DFT results

Crystal, Space group, System, Theory, Remark, Result, experiment
alpha-titanium, -, -, rSCAN, -, electronic DOS in a window of about ±0.4 eV centered on the Fermi energy 1.070 states/eV per atom, -
TiHf2C3, No. 139, "(001) facet, 13.5 Å thick layer", DFT-PBEsol, -, E_surf 1.83 J m-2, -
Na3Ag2Cl5, Immm, "(010) surface, 11.0 Å film", PBE+D3(BJ), -, ionisation energy 5.14 eV, -
Na4ZnCdS4, I222, "(001) surface, 21.8 Å film", DFT (LDA), -, ionisation energy 5.04 eV, -
GaTiSb, No. 43, "(100) facet, 5.3 Å thick layer", DFT-PBEsol, -, ⟨d_NN⟩ 2.600 Å; film thickness (nucleus to nucleus) 3.615 Å; shortest interatomic contact 2.575 Å, -
CoLiF4, No. 14, "(010) facet, 7.2 Å thick layer", PBE+U, not the ground state; doubtful, ionisation energy 8.39 eV, -
AgPt, No. 123, -, PET-OMat-S (machine-learned potential), -, volume per atom 16.5 A^3/atom, -
Ge4S2TeSe, No. 6, -, rVV10, -, bulk modulus K 28 GPa, -
Bi2Sb6SeSTe10, No. 6, -, revPBE+D3(BJ), -, mixing energy relative to BiSb3SeTe5 and BiSb3STe5 in the Cm structure 1.379 meV/atom, -
Zn5MgO6, No. 146, "Mn-for-Zn substitution (site 2 of 3), 1 of 10 replaced", DFT-PBE, -, cell parameter a 5.708 Å; unit-cell edge length c 15.89 Å; average of the 4 shortest interatomic distances from the doping site 2.050 Å; volumetric strain based on volume per atom 0.739 %, -
Mo2S3Se, No. 156, "P-for-S substitution (site 3 of 3), 1 of 12 replaced", DFT (LDA), -, theoretical widest gap in the density of states around E_F 0.445 eV; theoretical energy gap between occupied and unoccupied states 0.000 eV, "Mo2S3Se (alloy, P63/mmc): optical gap 1.79 eV (1 layer, photoluminescence)"
MoTaS3Se, No. 156, -, DFT (LDA), -, electronic DOS in a window of about ±0.4 eV centered on the Fermi energy 0.355 states/eV per atom, -
TiSiO4 (titanium orthosilicate), No. 4, -, LDA+U, -, theoretical widest gap in the density of states around E_F 4.265 eV; theoretical energy gap between occupied and unoccupied states 4.265 eV, -
orthorhombic copper germanium selenide, -, "(010) facet, 5.9 Å thick layer", r²SCAN+rVV10, -, electronic DOS in a window of about ±0.2 eV centered on the Fermi energy 0.202 states/eV per atom, -
Sb4S3Te3, No. 12, -, DFT-PBE, doubtful: the gap is so narrow that the bands may be inverted, hole effective mass (harmonic mean over directions) 0.184 m0, -
MnP-type nickel germanide, -, "(100) facet, 8.1 Å thick layer", DFT-PBE, doubtful, electronic DOS in a window of about ±0.2 eV centered on the Fermi energy 0.524 states/eV per atom, -